Calculated properties

HgCuAl$_2$O$_4$ (P$\bar{6}$m2) was studied in PBE, where its total magnetic moment per atom equals 0.04 μB per atom.

CuBeCl4 (P-4m2) was studied in PBE+D3(BJ), where its total magnetic moment per atom equals 0.07 μB per atom.

Pb2TiRuO6 (Pmm2) was studied in r²SCAN, where its total magnetic moment per atom equals 0.20 μB per atom.

Within PBEsol, CrNb$_3$S$_6$ (P6$_3$22) (+1.5% biaxial strain in the (10-10) plane, other dimensions held) (remark: doubtful) is found to have a total magnetic moment per atom of 0.30 μB per atom. In experiments on unstrained CrNb3S6 (sqrt3 x sqrt3 Cr-intercalated 2H-NbS2, P6322), the saturation moment per atom is 0.29 μB (4.2 K, M(H) magnetometry).

Within PBE, K$_2$La$_2$V$_3$O$_{10}$ (I4/mmm) is found to have a total magnetic moment per atom of 0.14 μB per atom.

Within r²SCAN, NbMn$_3$P$_4$O$_{16}$ (Pm) is found to have a total magnetic moment per atom of 0.58 μB per atom.

CrMnB$_8$ (C2/m) (+1.5% biaxial strain in the (001) plane) was studied in PBEsol, where its total magnetic moment per atom equals 0.05 μB per atom.

Co3Pt2Cu3 (P4mm) (-3% biaxial strain in the (001) plane) was studied in AM05, where its total magnetic moment per atom equals 0.73 μB per atom.

Within PW91, Sr3Ru2O7 (I4/mmm) is found to have a total magnetic moment per atom of 0.33 μB per atom.

LiNiVO4 (Cmcm) (+1.8% shear strain between [010] and [100]) was studied in PBE+U, where its total magnetic moment per atom equals 0.29 μB per atom.

Within PBE, Co2PtNi9 (P4/mmm) is found to have a total magnetic moment per atom of 0.78 μB per atom.

Sc$_2$RuFeO$_6$ (R3) was studied in PBE, where its total magnetic moment per atom equals 0.40 μB per atom.

L12 Fe$_3$Pd (at 3 GPa) was studied in PBEsol, where its total magnetic moment per atom equals 2.13 μB per atom.

Within r²SCAN, CoCaCr4O8 (F-43m) (remark: not the ground state) is found to have a total magnetic moment per atom of 1.07 μB per atom.

An isolated sheet of cobalt chloride was studied in LDA (VWN)+U, where its total magnetic moment per atom equals 1.00 μB per atom.

Within PBEsol, MnFeNi$_2$ (Pmmm) (+1.6% biaxial strain in the (001) plane) (remark: not the ground state) is found to have a total magnetic moment per atom of 1.29 μB per atom.